Computed values

compound & symmetry & system & experiment & functional & electron affinity χ [eV] \\
\hline
(100) Ba$_2$S$_3$Zn surface & Pnma, orthorhombic & Ba-terminated, with S (out of ZnS), a half-occupied layer of Ba, S, Zn (out of ZnS) and S beneath, from the bulk band edges & - & HSE06 & 0.3 \\
(010) CdGeN$_2$ surface & Pna2$_1$, orthorhombic & N-terminated, with CdGe beneath, from the bulk band edges & - & HSE06 & 4.3 \\
(10$\bar{1}$4) LuRbS$_2$ surface & R$\bar{3}$m, rhombohedral & S-terminated, with RbLu beneath, from the bulk band edges & - & r2SCAN+rVV10 & 2.2 \\
(100) Cl$_5$K$_2$MoO surface & Pnma, orthorhombic & terminated by a half-occupied layer of Cl, with Cl beneath, from the bulk band edges & - & r2SCAN+rVV10 & 4.8 \\
(100) Cl$_7$CsTi$_2$ surface & P2$_1$/m, monoclinic & Cs-terminated, with Cl beneath, from the bulk band edges & - & HSE06 & 3.2 \\
(01$\bar{1}$2) InPb$_8$Rb$_5$ surface & R$\bar{3}$m, rhombohedral & terminated by Rb (out of RbPb), with Pb (out of RbPb) and Rb beneath, from the bulk band edges & - & r2SCAN & 1.9 \\
(010) Cl$_2$Cr surface & Pnnm, orthorhombic & Cl-terminated, with Cr beneath, from the bulk band edges & - & r2SCAN+U & 4.3 \\
BaYZn3GaO7 & P63mc & (10-10) surface, ending in half a plane of O over BaYZn, from the bulk band edges & - & r2SCAN & 2.6 \\
paramelaconite (Cu$_4$O$_3$) & - & (100)-oriented surface, terminated by a half-occupied layer of Cu, with Cu$_2$O$_3$ beneath, from the bulk band edges & - & r2SCAN & 4.8 \\
(100) C$_6$H$_6$Cl$_2$FeN$_2$S$_2$ surface & C2/c, monoclinic & H-terminated, with C beneath, from the bulk band edges & - & r2SCAN+rVV10 & 1.9 \\
(100) orthorhombic perovskite BaO$_3$Ti surface & - & TiO$_2$-terminated, with BaO beneath, from the bulk band edges & BaO3Ti (phase not stated): electron affinity 3.82 eV (conduction band minimum relative to vacuum) & r2SCAN & 4.1 \\
(100) F$_2$Mn$_3$O$_4$Si surface & Pnma, orthorhombic & terminated by 2 F, with MnO beneath, from the bulk band edges & - & HSE06 & 2.6 \\
(010) CsS$_2$Sb surface & P2$_1$/c, monoclinic & S-terminated, with Sb beneath, from the bulk band edges & - & r2SCAN+rVV10 & 3.6 \\
(100) P$_3$RhSi$_3$ surface & P2$_1$, monoclinic & Si-terminated, with P, P, Si and Si beneath, from the bulk band edges & - & r2SCAN & 4.1 \\
(011) C$_9$H$_{10}$AgNO$_2$ surface & P2$_1$, monoclinic & terminated by a half-occupied layer of H, with H beneath, from the bulk band edges & - & r2SCAN+rVV10 & 1.5 \\
Ca4Hf4O11 & Pm & (010) surface, ending in Ca2O over 2 O, from the bulk band edges & - & HSE06 & 1.6 \\
(111) orthorhombic ITl surface & - & Tl-terminated, with I beneath, from the bulk band edges & ITl (Cmcm): electron affinity 3 eV & HSE06 & 3.1 \\
(01$\bar{1}$1) Cu$_2$GaInO$_4$ surface & P$\bar{3}$m1, trigonal & terminated by a half-occupied layer of Ga, with O beneath, from the bulk band edges & - & r2SCAN & 3.6 \\
(010) S$_7$Sb$_2$Zr$_2$ surface & Imm2, orthorhombic & S-terminated, with Sb and 2 S beneath, from the bulk band edges & - & r2SCAN+rVV10 & 5.0 \\
(311) spinel Co$_3$S$_4$ surface & - & terminated by 3 S, with S beneath, from the bulk band edges & - & r2SCAN & 5.3 \\
(11$\bar{1}$) fergusonite CeNbO$_4$ surface & - & O-terminated, with Nb beneath, from the bulk band edges & - & r2SCAN+U & 4.3 \\
(100) ordered Mg$_{0.25}$Zn$_{0.75}$F$_2$ surface & Cm, monoclinic & F-terminated, with Zn and F beneath, from the bulk band edges & - & r2SCAN & 3.6 \\
(100) Cs$_3$SbS$_4$·H$_2$O surface & P2$_1$/c, monoclinic & S-terminated, with Cs beneath, from the bulk band edges & - & r2SCAN+rVV10 & 2.6 \\
BaBPO5 & P3121 & (21-30) surface, ending in O over half a plane of O, BaP (out of Ba2BP2O2), O (out of 3 O), O (out of BO2), O, half a plane of O, BaBP (out of Ba2BP2O2), BO2, O, 3 O, O, BO (out of BO2) and BaP, from the bulk band edges & - & HSE06 & 0.3 \\
(010) Ba$_2$Ge$_2$Te$_5$ surface & Pna2$_1$, orthorhombic & Te-terminated, with Ge, Te, Ba, Ba and Te beneath, from the bulk band edges & - & r2SCAN+rVV10 & 3.9 \\
(101) MgP$_4$Si$_2$Zn surface & I$\bar{4}$, tetragonal & terminated by a half-occupied layer of P, with Zn beneath, from the bulk band edges & - & HSE06 & 4.4 \\
(010) AgSe$_2$Y surface & P2$_1$2$_1$2$_1$, orthorhombic & Se-terminated, with Se and YAg beneath, from the bulk band edges & - & HSE06 & 4.2 \\
ferruccite (NaBF4) & Cmcm & (100) surface, ending in F over NaBF2, from the bulk band edges & - & HSE06 & 0.8 \\
AgGaSeS & Cc & (110) surface, ending in S over Ga, from the bulk band edges & - & HSE06 & 4.6 \\
(010) wurtzite-derived beta-CuGaO$_2$ surface & - & O-terminated, with CuGa beneath, from the bulk band edges & - & r2SCAN & 5.1 \\
(103) GeS surface & P4/nmm, tetragonal & S-terminated, with Ge and S beneath, from the bulk band edges & GeS (Pnma): electron affinity 4.11 eV (photoemission ionisation energy minus band gap) & HSE06 & 3.5 \\
Na4OI2 & I4/mmm & (100) surface, ending in Na4OI2 over Na4OI2, from the bulk band edges & - & HSE06 & 1.6 \\